Computed values

With rev-vdW-DF2, we obtain for SnPtS₂Se₂ in P3m1 ([112̄0]–[0001] shear strain: +1.12%) an average nearest-neighbor distance of 2.555 Å, a minimum first-shell distance around Sn of 2.614 Å and a d_max from Sn to its first coordination shell of 2.701 Å.

With PBE, we obtain for LiAlAs2O7 in C2 a V/N of 11.3 Å³ per atom.

With PET-MAD-S 1.6 (machine-learned potential), we obtain for PbAl7 in R-3m a single-crystal elastic constant C11 of 105.8 GPa, a single-crystal elastic constant C12 of 59.29 GPa, a single-crystal elastic constant C13 of 50.73 GPa, a single-crystal elastic constant C33 of 114.1 GPa and a single-crystal elastic constant C44 of -8.49 GPa.

With PBE, we obtain for Cd₄Mg₂S₅Te in P3m1 a bulk modulus B of 49 GPa.

With LDA, we obtain for Ta₂S₅ in P2/m (external pressure of 3 GPa) (remark: doubtful: it includes the strain energy of another functional's geometry) a H − H(Cmmm) of -0.190 meV/atom.

With LDA, we obtain for BaSr₂Ti₃O₉ in P3̄m1 a me* of 0.54 m₀.

Calculations on CdInAlO₄ in R3m (-2% strain applied along the [0001] axis) with PBE yield a mean ε_trans of 0.790 %.

Calculations on Fe₂OS in R3̄m (in the Co₂OS lattice) with PBE yield a calculated band gap of 0.00 eV.

With LDA, we obtain for orthorhombic AgF₂ (-2% strain applied along the [100] axis) a calculated band gap of 0.00 eV. When unstrained AgF2 (alpha-AgF2, Pbca) is measured, the band gap is 2.2 eV (ceramic, spectroscopic ellipsometry).

Calculations on Ta3W2Ru5 in P2/m (+2% biaxial strain in the (001) plane) with PBE yield a d_max from Ru to its first coordination shell of 3.122 Å and a strain along the (001) plane normal of -1.943 %.

With optB88-vdW, we obtain for TaCoCu in Imma an electronic density of states near the Fermi level (within about 0.2 eV) of 1.232 states/eV per atom.

Calculations on Sn3GeO8 in Pmmm with rigid-ion Morse (force field) yield a V/N of 11.3 Å³ per atom.

Calculations on HgZn₄Se₃Te₂ in R3m with Stillinger-Weber (force field) yield a V/N of 25.8 Å³ per atom.

Calculations on Sc5TiN6 in P-3m1 with AM05 yield a calculated band gap of 0.00 eV.

Calculations on Zr4Ir7Co in C2/m with PBEsol yield a volumetric mass density of 15.20 g/cc, an average nearest-neighbor distance of 2.666 Å, an a-axis lattice constant of 8.811 Å, a b-axis length of 5.199 Å, a length of lattice vector c of 8.994 Å and a lattice parameter β (conventional cell) of 110.2 °.

Calculations on PbZnSiS₄ in R3m (external pressure of 6 GPa) with r2SCAN+rVV10 yield a calculated band gap of 0.00 eV.